Simulation summary

At the HSE06 hybrid DFT level, AgInPb5 (P4/mmm) shows a N(E) within ~0.2 eV of E_F of 0.354 states/eV per atom. At the WC level, ZnAl2Se2S2 (P-4) shows a calculated direct band gap of 2.433 eV. According to r2SCAN meta-GGA, V3NbAl2N2 (P3m1) (+3% equibiaxial strain in (11-20), other strain components zero) has a ⟨d_NN⟩ of 2.241 Å, a shortest V–X distance (X in the first shell) of 2.015 Å and a longest V–neighbour distance in the first coordination sphere of 2.044 Å. At the MACE-MPA-0 (machine-learned potential) level, MnCo2Ir2ZnGa2 (P4mm) shows a mean atomic volume of 13 Å3/atom. According to MVS, Ta3Ti4 (I4/mmm) has a N(E) within ~0.2 eV of E_F of 1.819 states/eV per atom. At the DFT (PBEsol) level, Ba6NiAu (P-31c) shows a mean atomic volume of 47 Å3/atom. According to DFT (PBEsol), Pb3Fe2O4Cl2 (I4/mmm) has a wavenumber of the lowest-lying optical phonon at the Brillouin zone centre (negative if imaginary) of 37.92 1/cm. According to r2SCAN meta-GGA, NbTiSn2Se8 (C2/m) has a density of 5.399 g/cm³, a ⟨d_NN⟩ of 2.615 Å, a unit-cell parameter a of 13.11 Å, a lattice constant b of 7.746 Å, a unit-cell parameter c of 7.336 Å and a ∠(a, c) of the conventional cell of 123.5 °. According to AM05, Ti3Co4Cu (R-3m) has a N(E) within ~0.2 eV of E_F of 0.773 states/eV per atom. As measured, unstrained Cu2O (cuprite, Pn-3m) has an electron mass of 0.99 m_e. According to r2SCAN meta-GGA, Cu2O (Pn-3m) (+6.75% [110]/[001] shear strain) has an electron band mass of 1.01 m_e. At the HSE06 hybrid DFT level, CsPbInCl6 (P312) (under biaxial strain of +0.75% in the (0001) plane) shows a unit-cell parameter a of 7.266 Å, a unit-cell parameter c of 7.448 Å, a density of 3.256 g/cm³, a ⟨d_NN⟩ of 2.693 Å, a shortest Cl–X distance (X in the first shell) of 2.541 Å and a longest Cl–neighbour distance in the first coordination sphere of 2.541 Å. According to DFT (PBEsol), USSe (Pnma) has a N(E) within ~0.4 eV of E_F of 1.925 states/eV per atom, a spin polarization near E_F of 91.85 % and a largest on-site spin moment of 1.791 μB. At the SevenNet-l3i5+D3(BJ) (machine-learned potential) level, C26H17I2NO4 (P-1) shows an E_f of -0.1 eV/atom. In experiments on unstrained Ni3B2 (phase not stated), the density is 7.5 g/cm³ (pycnometric). According to r2SCAN meta-GGA, Ni3B2 (Immm) (uniaxially strained by +2% along [001]) has a unit-cell parameter a of 3.004 Å, a lattice constant b of 4.428 Å, a unit-cell parameter c of 6.374 Å, a density of 7.744 g/cm³, a ⟨d_NN⟩ of 1.960 Å and a shortest Ni–X distance (X in the first shell) of 2.008 Å. At the DFT (PBEsol) level, Co3Cu5 (P4/mmm) shows an E_f of 0.1 eV/atom. At the evGW0@r²SCAN level, LiCuBi2O2S2 (P-4m2) shows a calculated E_g of 1.4 eV. According to DFT (PBEsol), Mn2SbBi (R-3m) has a net magnetization of 1.9 μ_B/atom. At the DFT (PBEsol) level, CoCu5Al (I4mm) shows a mean atomic volume of 12 Å3/atom. At the rev-vdW-DF2 level, ZrPtS3Se (Pm) shows a mean atomic volume of 21 Å3/atom. According to WC, Fe2Cu3Ge (P63/mmc) has a N(E) within ~0.4 eV of E_F of 0.625 states/eV per atom, a spin polarization near E_F of -47.11 % and a largest on-site spin moment of 2.548 μB. At the MN15 level, CrGaF6 (P-3) shows a net magnetization of 0.4 μ_B/atom. According to DFT (PBEsol), HfPtGe (Pnma) has an E_f of -1.0 eV/atom. At the rMS-RPBEl level, Sc6TeSe (Amm2) (+1% biaxial strain in the (001) plane) (remark: doubtful: the average over energy may be far from the value at the Fermi level itself, and can even change the other way) shows a N(E) within ~0.2 eV of E_F of 1.113 states/eV per atom. Experimentally, HgSe (F-43m) has a Debye temperature of 151 K (from elastic constants, 10 MHz pulse-echo elastic constants). According to Stillinger-Weber (force field), zinc-blende HgSe (F-43m) has a longitudinal acoustic velocity (polycrystalline average) of 3.050 km/s, a S-wave velocity of the polycrystalline material of 1.510 km/s and a Debye temperature from elastic wave velocities of 165.9 K.